{"compound": "zinc-blende CdS", "space_group": "F-43m", "method": "PET-MAD-S 1.6 (machine-learned potential)", "longitudinal speed of sound in a polycrystal [km/s]": 4.100, "transverse speed of sound in a polycrystal [km/s]": 1.742, "elastic Debye temperature [K]": 199.5, "experimental value": "CdS (P63mc): longitudinal speed of sound 4.5 km/s (single crystal, 300 K, piezoelectrically active mode), Debye temperature 215 K (from elastic constants, low-temperature limit, T = 0); CdS (hexagonal, class 6mm, P63mc): transverse speed of sound 1800 m/s (piezoelectrically stiffened shear mode v4D)"}
{"compound": "Y4Zr2C5N", "space_group": "Cm", "method": "DFT-PBEsol", "longitudinal speed of sound in a polycrystal [km/s]": 7.194, "transverse speed of sound in a polycrystal [km/s]": 4.187, "elastic Debye temperature [K]": 567.6}
{"compound": "Y2Zn4Al3Ga", "space_group": "C222", "method": "DFT-PBEsol", "longitudinal speed of sound in a polycrystal [km/s]": 5.456, "transverse speed of sound in a polycrystal [km/s]": 3.193, "elastic Debye temperature [K]": 404.2}
{"compound": "cobalt aluminum silicide Co2Al3Si", "space_group": "Pn-3m", "method": "GAM", "longitudinal speed of sound in a polycrystal [km/s]": 6.744, "transverse speed of sound in a polycrystal [km/s]": 3.222, "elastic Debye temperature [K]": 447.4}
{"compound": "Sr3Zn3BiAs2H3", "space_group": "R3", "method": "DFT-PBEsol", "longitudinal speed of sound in a polycrystal [km/s]": 4.081, "transverse speed of sound in a polycrystal [km/s]": 2.453, "elastic Debye temperature [K]": 301.8}
{"compound": "tantalum titanium nitride TaTi2N3", "space_group": "Amm2", "method": "DFT-PBEsol", "longitudinal speed of sound in a polycrystal [km/s]": 7.850, "transverse speed of sound in a polycrystal [km/s]": 4.600, "elastic Debye temperature [K]": 706.5}
{"compound": "half-Heusler LuNiSb", "system": "under 4 GPa", "method": "PET-OMAD-S (machine-learned potential)", "longitudinal speed of sound in a polycrystal [km/s]": 4.259, "transverse speed of sound in a polycrystal [km/s]": 2.388, "elastic Debye temperature [K]": 295.8, "experimental value": "LuNiSb (F-43m) at ambient pressure: longitudinal speed of sound 4.5 km/s (polycrystal, 295 K, ultrasonic pulse measurement), transverse speed of sound 2.585 km/s (polycrystal, 295 K, ultrasonic pulse measurement)"}
{"compound": "intermetallic Ti2TaCd", "space_group": "Fm-3m", "method": "MACE-MPA-0 (machine-learned potential)", "longitudinal speed of sound in a polycrystal [km/s]": 4.322, "transverse speed of sound in a polycrystal [km/s]": 2.093, "elastic Debye temperature [K]": 269.5}
{"compound": "BaSr3Mg2P4", "space_group": "Cm", "method": "DFT-PBEsol", "longitudinal speed of sound in a polycrystal [km/s]": 4.811, "transverse speed of sound in a polycrystal [km/s]": 2.785, "elastic Debye temperature [K]": 306.8}
{"compound": "LiScC", "space_group": "F-43m", "method": "PET-OMAD-S+D3(BJ) (machine-learned potential)", "longitudinal speed of sound in a polycrystal [km/s]": 7.940, "transverse speed of sound in a polycrystal [km/s]": 4.217, "elastic Debye temperature [K]": 614.9}
{"compound": "W2VC2Si", "space_group": "Amm2", "method": "DFT-PBEsol", "longitudinal speed of sound in a polycrystal [km/s]": 6.182, "transverse speed of sound in a polycrystal [km/s]": 3.224, "elastic Debye temperature [K]": 473.6}
{"compound": "intermetallic FePtNi", "space_group": "I4mm", "method": "DFT-PBEsol", "longitudinal speed of sound in a polycrystal [km/s]": 5.163, "transverse speed of sound in a polycrystal [km/s]": 2.720, "elastic Debye temperature [K]": 391.0}